First-principles data

| formula | symmetry | system | method | remark | result | experimental value |
|---|---|---|---|---|---|---|
| gaseous TaMeCl2 | - | name: dichloro(methyl)tantalum | CCSD(T)//ωB97X-D3(BJ) | not checked against measurements; a ground state's spin is unsure | vertical ionization energy 7.47 eV; adiabatic ionization energy 7.17 eV; vertical electron affinity 1.11 eV; adiabatic electron affinity 1.21 eV; anion vertical detachment energy 1.40 eV | - |
| Y4PtGa12 | Im-3m | - | r2SCAN | - | lattice constant a 8.575 Å | a = 8.53 Å (X-ray diffraction) |